First-principles data

LiYNCl in No. 160 by HSE06@PBE -> computed band gap Eg 4.77 eV
ordered Sn0.5Ge0.5Se2, sheet by HSE06@PBE -> computed band gap Eg 0.77 eV
chalcopyrite BeSiN2, +2.4% uniaxial strain along [001] by r2SCAN meta-GGA -> computed band gap Eg 4.18 eV
wurtzite BN, at 8 GPa by MS2 -> computed band gap Eg 5.65 eV [experiment: BN (hexagonal, P63/mmc) at ambient pressure: band gap 6.4 eV (approximate)]
orthorhombic GeTe by HSE06 hybrid DFT -> computed band gap Eg 0.00 eV [experiment: GeTe (amorphous): optical gap 0.5 eV (300 K, photon energy where absorption coefficient is 100 cm-1, optical absorption)]
NaCl-type KI, at 1.5 GPa by HSE06@PBE -> computed band gap Eg 5.07 eV [experiment: KI (rocksalt, Fm-3m) at ambient pressure: band gap 6.0 eV]
Ta-Ni compound TaNi3 in No. 59, +0.5% uniaxial strain along [001] by DFT (PBE) -> computed band gap Eg 0.00 eV
TaNbCo4 in R-3m, spins ferromagnetic by DFT (PBEsol) -> computed band gap Eg 0.00 eV
FeSi (iron silicide) in No. 194, started as wurtzite by TPSS -> computed band gap Eg 0.00 eV [experiment: FeSi (B20 cubic chiral, P213): band gap 0.06 eV (single crystal, electrical resistivity)]
Ti2N2O in No. 9, -1.2% biaxial strain in the (001) plane by DFT-LDA -> computed band gap Eg 1.42 eV
clinopyroxene MgGeO3 by PBE0@PBE -> computed band gap Eg 5.28 eV [experiment: MgGeO3 (Pbca): optical gap 5.68 eV (polycrystal, 295 K, diffuse reflectance)]
Ruddlesden-Popper Sr2TiO4, at 15 GPa by GW (G₀W₀@PBE) -> computed band gap Eg 4.06 eV [experiment: Sr2TiO4 (I4/mmm) at ambient pressure: band gap 3.25 eV (powder, photoelectrochemical photocurrent spectrum)]